{"compound": "Br2ORu", "space_group": "Immm", "method": "vdW-DF-cx", "formation energy [eV per atom]": -0.6}
{"compound": "calcium selenide (CaSe)", "space_group": "P63/mmc", "method": "r²SCAN", "formation energy [eV per atom]": -2.2, "measured": "CaSe (Fm-3m): formation enthalpy = -88 kcal/mol (298 K)"}
{"compound": "yttrium zirconium nitride (YZr3N4)", "space_group": "Pm-3m", "method": "r²SCAN", "formation energy [eV per atom]": -1.9}
{"compound": "strontium nickel oxide (Sr2NiO3)", "space_group": "Immm", "method": "r²SCAN", "formation energy [eV per atom]": -2.4}
{"compound": "Rb7NbBi2Sb2", "space_group": "Imma", "method": "r²SCAN+rVV10", "formation energy [eV per atom]": -0.4}
{"compound": "barium lead sulfide (Ba3PbS4)", "space_group": "Pm-3m", "method": "r²SCAN+rVV10", "formation energy [eV per atom]": -2.0}
{"compound": "As2Se2Si2Zn", "space_group": "P-42m", "method": "r²SCAN+rVV10", "formation energy [eV per atom]": -0.3}
{"compound": "K3Ni2O6Sb", "space_group": "P6322", "method": "r²SCAN+U", "formation energy [eV per atom]": -1.6}
{"compound": "potassium manganese oxide (KMn7O12)", "space_group": "Im-3", "method": "r²SCAN", "formation energy [eV per atom]": -2.1}
{"compound": "As2CsInSb2", "space_group": "C2", "method": "r²SCAN", "formation energy [eV per atom]": -0.4}
{"compound": "mercury zinc selenide (HgZn2Se3)", "space_group": "P42/mnm", "method": "r²SCAN", "formation energy [eV per atom]": -0.6}
{"compound": "NbP2S8", "space_group": "P-4n2", "method": "HSE06", "formation energy [eV per atom]": -0.5}
{"compound": "AsTe2", "space_group": "P-3m1", "method": "r²SCAN+rVV10", "formation energy [eV per atom]": 0.0}
{"compound": "Be4CN4Si2", "space_group": "I-4m2", "method": "r²SCAN+rVV10", "formation energy [eV per atom]": -1.1}
{"compound": "lithium oxide (Li3O)", "space_group": "R-3c", "method": "r²SCAN", "formation energy [eV per atom]": -1.3}
{"compound": "VO", "space_group": "C2/m", "method": "r²SCAN+U", "formation energy [eV per atom]": -2.1, "measured": "VO (face-centred cubic, Fm-3m): formation enthalpy = -431.8 kJ/mol (298 K)"}
{"compound": "pyrite-type PtP2", "space_group": "Pa-3", "method": "r²SCAN", "formation energy [eV per atom]": -0.8}
{"compound": "As23B23GeSi", "space_group": "P3m1", "method": "r²SCAN+rVV10", "formation energy [eV per atom]": -0.1}
{"compound": "chromium oxide (CrO2)", "space_group": "Cmcm", "method": "r²SCAN+U", "formation energy [eV per atom]": -2.0, "measured": "CrO2 (P42/mnm): formation enthalpy = -2.061 eV/atom (298 K)"}
{"compound": "gallium sulfide (Ga2S3)", "space_group": "R-3m", "method": "rev-vdW-DF2", "formation energy [eV per atom]": -0.6, "measured": "Ga2S3 (Cc): formation enthalpy = -516 kJ/mol, or -1.07 eV/atom (298 K, thermochemical tables)"}
{"compound": "Mg19Zn8N18", "space_group": "R3m", "method": "r²SCAN", "formation energy [eV per atom]": -0.7}
{"compound": "Ca-Pb compound CaPb5", "space_group": "P-3m1", "method": "r²SCAN", "formation energy [eV per atom]": -0.2}
{"compound": "promethium aluminum germanide (PmAl2Ge2)", "space_group": "P-3m1", "method": "PBEsol", "formation energy [eV per atom]": -0.5}
{"compound": "NOTi2", "space_group": "R-3m", "method": "r²SCAN", "formation energy [eV per atom]": -2.3}